First-principles data

We ran DFT-r2SCAN on TlB$_4$O$_6$ (space group No. 148) and found that its mean surface energy of the equilibrium morphology is 0.17 J/m^2, its relative area of the most exposed facet family in the Wulff construction is 66 %, its Wulff shape flatness is 3.38, its particle elongation (Gibbs–Wulff construction) is 1, its sphericity (Wulff construction) is 0.64 and its formation energy E$_f$ of 5 nm NPs is -2.216 eV/atom.
When the (010) surface of AuGaS2 (space group Ibam) is calculated with r²SCAN+rVV10, the E$_{vac}$ − E$_{VBM}$ is 5.24 eV.
We ran DFT-HSE06 on CuAlI4 (space group I-4) and found that its theoretical minimum direct band gap is 3.84 eV and its theoretical band gap including spin-orbit coupling is 3.56 eV.
When BeAl$_2$O$_4$ (space group No. 227) is calculated with HSEsol, the theoretical band gap E$_g$ is 8.80 eV. As measured, BeAl2O4 (Pnma) has a band gap of 9.0 eV (single crystal, 300 K, estimate from VUV reflection and luminescence excitation spectra).
When YGe$_3$ (space group No. 63) is calculated with DFT-r2SCAN, the incompressibility is 81 GPa.
We ran the study of a defect (r²SCAN, against HSE06's band edges) on Ge on As's site in GaAl3As4 (space group P63mc) and found that its E$_{form}$ (mid-gap Fermi level, growth conditions favoring the defect) is 0.65 eV.
When Pb8Tb18NiI18 (space group P-3m1) is calculated with r²SCAN+rVV10 (remark: 4f moments left out), the maximum local magnetic moment is 0.13 Bohr magnetons, the saturation magnetisation μ_0M_s is 0.02 T, the magnitude of the spin polarization at the Fermi level is 45 % and the energy advantage of parallel spin alignment over the best alternative arrangement is 16 meV per magnetic atom.
We ran DFT-r2SCAN on GdY17FeGa5O36 (space group Cm) and found that its E$_f$ is -3.42 eV/atom.
When Pd$_4$Sb (space group No. 2) is calculated with DFT-r2SCAN, the E$_f$ is -0.35 eV/atom.
We ran DFT-HSE06 on In$_2$TiWB$_4$O$_6$N$_4$ (space group No. 149) and found that its theoretical band gap E$_g$ is 2.53 eV.
When Co4VN5 (space group I-4) is calculated with DFT-r2SCAN, the V/N is 10.2 Å³ per atom.
When the P$_\text{S}$ defect in K$_2$Li$_2$Zn$_3$S$_5$ (space group No. 82) is calculated with the study of a defect (r²SCAN, against HSE06's band edges), the E$_{form}$ (mid-gap Fermi level, growth conditions favoring the defect) is 0.95 eV, the peak position of the acceptor luminescence band is 1.60 eV and the defect capture barrier E$_b$ (classical) is 0.95 eV.
We ran r²SCAN+rVV10 on Sc3Ta3Os8Sn2 (space group Pm-3m) and found that its mass density is 15.77 g/cc, its cohesive energy per atom is 7.49 eV/atom and its electronic DOS g(E$_F$) is 0.06 per eV per atom.
We ran DD-r²SCANH with spin-orbit coupling on ordered K$_{0.5}$Na$_{0.5}$BTeO$_5$ (space group No. 5) and found that its DD-r2SCANH minimum direct gap minus fundamental gap is 0.00 eV.
When CeCuZn$_7$Co$_{15}$S$_{32}$ (space group No. 160) is calculated with DFT-r2SCAN, the E$_f$ is -0.69 eV/atom.
We ran r²SCAN+U+rVV10 on CuCrO4 (space group P21/m) and found that its net magnetization is 0.00 μB/atom.
We ran DFT-r2SCAN on Ru$_4$B$_3$ (space group No. 186) and found that its E$_f$ is -0.27 eV/atom.
We ran DFT-r2SCAN on La$_2$O$_3$ (space group No. 62) and found that its theoretical band gap E$_g$ is 4.62 eV. Experimentally, La2O3 (P-3m1) has a band gap of 5.7 eV.
When ordered SrSmGa$_{0.75}$Al$_{0.25}$O$_4$ (space group No. 1) is calculated with DFT-HSE06 (remark: 4f levels left out), the theoretical minimum direct band gap is 5.44 eV.
We ran a learned potential, harmonic, on a structure that the potential relaxed and DFT didn't on LiBaAl3N4 (space group P42/m) and found that its lowest zone-center optical phonon frequency (MLIP, imaginary shown as negative) is 72 cm^-1, its ω$_{max}$(Γ) (MLIP, no LO-TO splitting) is 786 cm^-1, its lowest phonon frequency at cell-doubling wavevectors from a machine-learning potential (negative if imaginary) is 62 cm^-1, its largest imaginary phonon frequency from a machine-learning potential (given as negative, 0 if none) is 0 cm^-1, its MLIP maximum phonon frequency is 855 cm^-1 and its first moment of the normalised phonon DOS from a machine-learned potential is 435 cm^-1.
We ran DFT-r2SCAN on Ni$_2$RuPt$_4$Ag$_2$ (space group No. 164) (remark: the magnetic order is undecided) and found that its net magnetization is 0.34 μB/atom.
We ran DFT-r2SCAN on the (010) surface plane of KB$_4$CN$_3$ (space group No. 25) and found that its E$_{vac}$ − E$_{VBM}$ is 0.93 eV.
We ran the study of a defect in HSE06 (with r²SCAN's lattice and size correction) on the V$_\text{O}$ defect in Hf$_7$TeO$_{16}$ (space group No. 1) and found that its depth of the defect donor level from the conduction band edge (HSE06 hybrid functional) is 2.60 eV and its depth of the deepest anion vacancy level from the nearest band edge (HSE06) is 1.72 eV.
When the H$_\text{i}$ defect in ordered GaTe$_{0.5}$Se$_{0.5}$ (space group No. 160) is calculated with the study of a defect (r²SCAN+rVV10, against HSE06's band edges), the E$_{form}$ (mid-gap Fermi level, growth conditions favoring the defect) is 1.48 eV.